Formula & Symmetry & Case & Functional & Remark & Result & measured \\
\hline
CdZn6Si42P6 & P-31m & - & r²SCAN+rVV10 & - & theoretical density 2.63 g cm⁻³; energy relative to the most stable decomposition products 66 meV/atom; cohesive energy 4.29 eV atom⁻¹ & - \\
trigonal InRbO2 & P3121 & - & HSE06 & - & theoretical bandgap 3.2 eV & - \\
orthorhombic Sr2AsO4Cl & Pbcm & - & r2SCAN & - & theoretical density 4.11 g cm⁻³; energy relative to the most stable decomposition products -14 meV/atom; cohesive energy 5.01 eV atom⁻¹ & - \\
(001) monoclinic Zr10Cu4Lu5N20 surface & Cm & - & r2SCAN & - & surface energy γ 0.9 J/m^2 & - \\
(011) orthorhombic VKRb2Se3S surface & Pnma & slab: large & the study of adsorption in HSE06+D4 (starting from r²SCAN+rVV10's structures) & - & adsorption energy of hydrogen from HSE06 with the D4 dispersion correction 0.09 eV & - \\
triclinic RbGa4O4H3F8 & P1 & non-spin-polarized & r2SCAN & - & E_form -2.3 eV atom⁻¹ & - \\
cubic LaLiRb2H6 & Fm-3m & - & r²SCAN+U, at the ground state's structure & - & estimated energy of the trivalent cerium 5d state below the bottom of the conduction band 0.27 eV & - \\
triclinic Cu8Bi22YGdO48 & P1 & - & r²SCAN+U & - & E_form -1.3 eV atom⁻¹ & - \\
tetragonal Co5FeZr2B2 & P4/mbm & - & r2SCAN & - & compression modulus 207 GPa & - \\
K3Ba70(BO3)24P23 & P-3m1 & no spin & r2SCAN & - & E_form -2.5 eV atom⁻¹ & - \\
(10-10) rhombohedral SnPbGa15Sb15 surface & R3m & - & r²SCAN+rVV10 & - & surface energy γ 0.8 J/m^2 & - \\
monoclinic Ba21OSe6S8F12 & Cm & - & HSE06 & - & theoretical bandgap 3.1 eV & - \\
NdNiGa & P4/nmm & - & r2SCAN & 4f moments left out & net magnetization 0.0 Bohr magnetons per atom & - \\
cubic NbAg3Se2S2 & F-43m & - & HSE06 & - & net magnetization 0.0 Bohr magnetons per atom & - \\
monoclinic Ga2InNa3O6 & C2/m & - & r²SCAN+rVV10 & - & E_form -2.0 eV atom⁻¹ & - \\
MgMo2O7 & Pa-3 & - & r2SCAN & - & volume per atom 18 A^3/atom & MgMo2O7 (P21/c): volume 15.68 Å³/atom (diffraction) \\
tetragonal WAlB (tungsten aluminium boride) & I41/amd & neutral Al-site vacancy (VAl) & r2SCAN & - & change in net magnetic moment per vacancy 0.00 μB & - \\
monoclinic Zr12NaO6 & P2/m & - & a learned potential, on a structure that the potential relaxed and DFT didn't & - & volume after relaxation with a machine-learning interatomic potential instead of DFT 17.74 A^3/atom; formation energy from a machine-learning potential on its own relaxed structure without DFT relaxation -1.673 eV atom⁻¹; MLP-predicted formation energy with respect to competing phases for a structure relaxed by the MLP only, without DFT 231 meV/atom & - \\
cubic Mg3SbN & Pm-3m & - & r²SCANh & - & theoretical E_g^dir 1.77 eV; theoretical band gap including spin-orbit coupling 1.53 eV; theoretical density 4.25 g cm⁻³ & Mg3SbN (Pm-3m): smallest direct gap 1.3 eV (film, 295 K, optical absorption onset) \\
In2S & R-3m & - & r²SCAN+rVV10 & - & shear modulus of elasticity 15 GPa; tensile modulus 40 GPa & - \\
CsLaSi2Te2O12 & P-3 & - & PBEsol & - & net magnetization 0.0 Bohr magnetons per atom & - \\
tetragonal Al3Fe5MnW2Ti & I-4m2 & neutral Fe-site vacancy (VFe), Fe-rich & r2SCAN & - & E_f 1.6 eV & - \\
orthorhombic Pd5AgLa2S8 & Pmmm & - & PBEsol & - & shear modulus of elasticity 32 GPa; tensile modulus 87 GPa & - \\
tetragonal ThNi2La4Te8 & I-4 & - & r²SCAN+rVV10 & - & theoretical bandgap 0.8 eV & - \\